r2SCAN run on low-density a-InGaZnO4 model with ρ = 4.75 g·cm⁻³, Zn atom (bonded to 4 O; 3.82 Å from the defect) at an O vacancy (charge +2; the missing O was bonded to 1 In and 2 Ga; nearest metals In at 2.0 Å, Ga at 2.7 Å, Ga at 3.0 Å, Ga at 3.2 Å and Ga at 3.7 Å) (remark: not checked against measurements; a learned potential made the glass; includes a lasting rearrangement of the glass; without the cell's charged background, about 0.2 eV higher per unit of positive charge; with the core hole its sign may differ) finished: Zn 1s BE shift (initial state only) vs. mean Zn BE of the defect-free film = -0.56 eV, initial-state ΔBE(Zn 1s) vs. the same atom without the defect = 0.07 eV
r2SCAN+rVV10 run on Si-substituted Pbca HfO2 (antipolar orthorhombic), Si/(all cations) = 12.5%, zero pressure, one Hf28Si4O64 SQS (remark: not checked against measurements; the monoclinic phase is strongly distorted) finished: ΔE relative to the monoclinic phase = 114.1 meV per formula unit
r2SCAN+rVV10//rev-vdW-DF2 run on the reaction Co(CH2CHCH2)(CO)2* → Co(CO)2* + CH2CHCH2* on Al/Co-terminated CoAl(110) (remark: this method puts whole depositions too far uphill; the energy of spin polarization is rev-vdW-DF2's; the slab's lower magnetic state isn't used) finished: reaction energy with each species adsorbed separately = -0.08 eV
r2SCAN run on Ga,F-codoped polar orthorhombic ZrO2 (Pca2₁) with Ga on 3.12% of cation sites and F on 1.56% of anion sites, zero stress, single Zr31GaO63F SQS, single domain, axis 1 ∥ long axis, axis 3 ∥ P (fluorite reference) (remark: not checked against measurements) finished: C44 = 80 GPa, C55 = 76 GPa, C66 = 113 GPa
ωB97X-D3(BJ) run on gaseous LuOCl, name: chlorooxolutetium finished: distance between Lu and O = 1.787 Å, distance between Lu and Cl = 2.435 Å, Cl–Lu–O angle = 119 degrees
rev-vdW-DF2 in VASP run on B2 AlIr finished: enthalpy of formation = -0.93 eV atom⁻¹ [experiment: formation enthalpy = -185.5 kJ/mol (powder, direct synthesis calorimetry)]
r2SCAN+rVV10 run on single Au atom on freestanding pristine monolayer 1H-MoS2, at the transition state for crossing the sheet finished: distortion energy of the sheet = 7.80 eV
r2SCAN with semicore states run on non-crystalline In2O3, O atom (bonded to 3 In at 2.08 to 2.18 Å), sample 2, generated by quenching, no defect introduced (remark: such values missed their lab check; a learned potential made the glass) finished: oxygen-17 quadrupolar coupling C_Q = 2.94 MHz
binary-encounter-Bethe (BEB) theory on Hartree-Fock orbitals with an ωB97M-V threshold run on gaseous Ru(dmbd)(CO), name: carbonyl(2,3-dimethylbutadiene)ruthenium (remark: not checked against measurements; Hartree-Fock's electronic state may differ from DFT's) finished: electron-impact total ionization cross section (TICS) at 50 eV = 21.8 Å², electron-impact total ionization cross section (TICS) at 70 eV = 23.2 Å², electron-impact total ionization cross section (TICS) at 100 eV = 22.8 Å², electron-impact total ionization cross section (TICS) at 200 eV = 18.4 Å², electron-impact total ionization cross section (TICS) at 500 eV = 10.9 Å², electron-impact total ionization cross section (TICS) at 1000 eV = 6.67 Å²
r2SCAN+rVV10 run on HI adsorbed on the hydroxylated monoclinic ZrO2 (-111) surface (4.5 bridging OH/nm²), molecular adsorption, coverage 0.75 nm⁻² (remark: at best metastable, as a reacted form is lower in r2SCAN+rVV10) finished: deformation energy of the surface = 0.03 eV, adsorbate contribution to the deformation energy = 0.00 eV, E_int between the deformed adsorbate and surface = -0.52 eV, non-local van der Waals contribution to the adsorption energy = -0.22 eV, ΔZPE of adsorption = 0.04 eV, highest adsorbate harmonic frequency = 2271 1/cm
rev-vdW-DF2 run on the reaction Al(N(CH3)2)2* + TiCl4* → Al(N(CH3)2)2Cl* + TiCl3* on Al-terminated γ-TiAl(110) (remark: this method missed its lab check; the program warned about an electronic state; close to its periodic image, so may depend on the cell's size; a lower minimum lies just before the saddle) finished: activation energy relative to the separately adsorbed reactants = 0.44 eV
RPBE//rev-vdW-DF2 run on reaction 6 Al(CH3CH(CH2)CH3)3(g) + Ru(tmm)(CO)3(g) → RuAl6(s) + 7 CH3CH(CH3)CH3(g) + 12 CH3C(CH2)CH3(g) + 3 CO(g) + H2(g), tmm: trimethylenemethane (remark: this method missed its lab check, putting depositions too far uphill) finished: reaction energy without zero-point or thermal corrections = -2.08 eV, Gibbs reaction energy at 200 °C, all gases at 1 bar each = -14.51 eV, Gibbs reaction energy at 300 °C, all gases at 1 bar each = -16.90 eV, Gibbs reaction energy at 400 °C, all gases at 1 bar each = -19.26 eV
ωB97M-V//ωB97X-D3(BJ) run on gaseous Co(NH2NH)(acac), acac: acetylacetonate (remark: a ground state's spin is unsure) finished: energy of the doublet relative to the quartet = 3.3 kJ/mol
PBE0-D3(BJ) run on gas-phase reaction NiBr2 + SiH4 → NiHBr + SiH3Br finished: magnitude of the imaginary frequency at the transition state = 108 1/cm, transition-state Si-H bond length (bond being broken) = 1.767 Å, transition-state Ni-Br bond length (bond being broken) = 2.366 Å, Ni-H distance of the forming bond at the TS = 1.578 Å, Br-Si distance of the forming bond at the TS = 2.482 Å
r2SCAN+rVV10 run on InCl3 adsorbed on the clean Rh(111) surface, molecular adsorption, coverage 1.01 nm⁻² (remark: this method missed its lab check; counts from the monomer, though the vapour can be largely dimers; at best metastable, as a reacted form is lower in r2SCAN+rVV10) finished: adsorbate binding energy Eb (more negative = stronger binding) = -3.03 eV
ωB97X-D3(BJ) run on gaseous NiF(acac)⁻, doublet, anion of: (acetylacetonato)fluoronickel finished: Hirshfeld atomic charge of Ni = 0.00 e, Hirshfeld atomic charge of F = -0.48 e, Hirshfeld charge on the acac ligand = -0.52 e, unpaired spin population on nickel from Hirshfeld analysis = 0.94, unpaired spin population on fluorine from Hirshfeld analysis = 0.03, Hirshfeld spin population on the acetylacetonato ligand = 0.02
RPBE on rescaled r2SCAN geometries run on ruthenium monoaluminide (RuAl) in Pm-3m, O bound to the Ru vacancy, O coordination: 2 Al + 3 Ru, vacancy E_f included, O ref.: H2O with H2 evolved, Ru ref.: pure element (remark: not checked against measurements) finished: solution energy E_sol excluding zero-point energy = 2.73 eV, energy of solution corrected for zero-point vibrations using r2SCAN frequencies = 2.52 eV
ωB97M-V without VV10//ωB97X-D3(BJ) run on gaseous MoCl2(CO)2, name: dicarbonyldichloromolybdenum (remark: not checked against measurements) finished: mean static electronic polarisability = 15.0 Å^3
HSE06 run on BeSiZr in P63/mmc, geometry optimized at the r²SCAN level finished: a-axis ρ₀λ figure of merit in the constant-mean-free-path approximation = 45.9 ×10⁻¹⁶ Ω m², ρ₀λ product along c (constant mean free path approximation) = 43.1 ×10⁻¹⁶ Ω m², ρλ product (constant mean free path, from the direction-averaged conductivity) = 44.9 ×10⁻¹⁶ Ω m²
HSE06 run on alpha-quartz SiO2 in P3221, Hf on Si's site next to a vacancy of O, net spin 0 μB at charge +2 and 1 μB at charge +1, in a metastable form at charge +2 (remark: one charge is never the lowest (negative U)) finished: transition level ε(+2/+1) measured from the VBM = 3.23 eV, transition level ε(+2/+1) measured down from the CBM = 4.59 eV
rev-vdW-DF2 run on solid Cu4(C6H15SSi)4 (C6H15SSi has SMILES CC(C)(C)[Si](C)(C)[S-]), crystal of discrete molecules packed in P-1, 2 f.u. in the primitive cell finished: mass density = 1.438 g/cm3
HSE06 run on sapphire (aluminum(III) oxide), point defect P_O, charge 0, spin 1/2, about C2 symmetry, nucleus: O with 4 Al at 1.85 to 1.95 Å, 2.95 Å from the atom with the most spin, mean of 2 alike finished: ¹⁷O HFC principal value Aii (lowest in magnitude) = -5.41 MHz, ¹⁷O A-tensor eigenvalue of intermediate magnitude = -5.44 MHz, principal component of A(¹⁷O) with the largest absolute value = -12.5 MHz, core contribution to the ¹⁷O Fermi contact term = 1.62 MHz
PBEsol run on Mo substituting for Sc at the Σ5 (310)[001] symmetric tilt grain boundary in L12 Al3Sc, one solute atom per 1.06 nm² (remark: not checked against measurements) finished: energy change on moving the solute from a substitutional site in bulk Al3Sc to the most stable segregation site = -0.70 eV
HISS run on HfO2-on-SiO2 double layer on Si(110), Si dangling bond (backed by three Si, a centre of the Pb family) near the interface, 0.7 Å into the Si from interface 1, the upper (110) face of Si against SiO2, total charge 0, reaction: Si• + H2 → Si-H + H (remark: one path at one site in one model; an end point may not be fully relaxed; the same calculation in HSE06 missed its lab check) finished: forward reaction barrier = 0.98 eV, reverse barrier = 0.08 eV, reaction energy (negative = exothermic) = 0.90 eV
scalar-relativistic r2SCAN run on Ge–Y pair (neutral atoms, isolated), lowest-lying state found, unrestricted orbitals finished: N↑ − N↓ at 1.4 Å separation = 1, N↑ − N↓ at 1.5 Å separation = 1, N↑ − N↓ at 1.6 Å separation = 1, N↑ − N↓ at 1.8 Å separation = 1, N↑ − N↓ at 2 Å separation = 1, N↑ − N↓ at 2.2 Å separation = 1
r2SCAN run on Hf0.5Zr0.5O2 in the polar orthorhombic Pca2_1 structure with Y replacing 6.25% and Sc replacing 6.25% of the cations, charge-balanced by vacancies on 3.12% of the O sites, zero pressure, one Hf14Zr14Y2Sc2O62 SQS (remark: not checked against measurements; the polar phase is strongly distorted) finished: bulk modulus (Voigt–Reuss–Hill average) = 161 GPa, shear modulus (Voigt–Reuss–Hill average) = 71 GPa
r2SCAN with HSE06 band edges run on tetragonal perovskite lead(II) titanate, point defect C_O, 2c Wyckoff site, 2 Ti neighbors, mean distance 1.97 Å (remark: such peaks were too low in GaN) finished: free-to-bound emission peak (radiative electron capture, initial q = -1) = 0.81 eV
rev-vdW-DF2 run on dimerized Si(100)-(2×1) with each dimer atom's dangling bond saturated by one H, ordered monolayer of the alkene C14H12 (Si-H* + R-CH=CH2 → Si-CH2CH2R*, R = biphenyl-4-yl), 3.38 molecules/nm², 2 per cell (remark: this kind of calculation missed its lab check) finished: molecular layer thickness, taken as the vertical distance from the uncoated surface's top atom to the layer's top atom, H not counted = 9.1 Å
r2SCAN + harmonic transition-state theory run on platinum (Pt) in Fm-3m, B hopping between interstitial positions (remark: this method missed its lab check on diffusivities; run without spin, though r2SCAN would give the crystal moments) finished: base-10 logarithm of the diffusivity D (m²/s) at 100 °C = -22.6, base-10 logarithm of the diffusivity D (m²/s) at 400 °C = -15.2, base-10 logarithm of the diffusivity D (m²/s) at 800 °C = -11.8, effective activation energy of diffusivity, −kB d(ln D)/d(1/T), at 400 °C = 1.22 eV, log10 of the diffusion pre-exponential factor D0 (m²/s) at 400 °C = -6.1
r2SCAN ΔSCF on r2SCAN+rVV10 geometries run on hydroxylated monoclinic HfO2(-111) surface (2.3 terminal OH/nm², 2.3 bridging OH/nm²), Cl atom (bonded to B; accepting an H bond from O) of intact adsorbed BCl3, θ = 0.76 nm⁻² (remark: its lab check passed, but had no case like this; a bond of the surface opens) finished: Cl 2p3/2 BE (vs. E_vac of the adsorbate-free surface, one-point calibration to experiment) = 204.32 eV
HSE06 run on Si2N2O in Cmc21, Cu on Si's site, in its lowest form at each charge (remark: the supercell may bias an open shell's anisotropy; not checked against measurements) finished: formation energy shift per percent of tensile biaxial (001) strain, q = -1, at EF = EV = -137 meV/%, strain sensitivity of the charged-state formation energy at the VBM, q = -1, uniaxial tensile stress along [100], signed per unit tensile strain = -91 meV/%
rev-vdW-DF2 run on pristine Ag(111), ordered monolayer of the thiol C8H18S (R-SH → RS* + ½ H2, R = octyl) (remark: this kind of calculation missed its lab check; without the metal adatoms that real thiolates bind) finished: surface coverage that minimizes the energy per molecule (out of 3.97, 4.63 and 5.56) = 4.63 molecules/nm²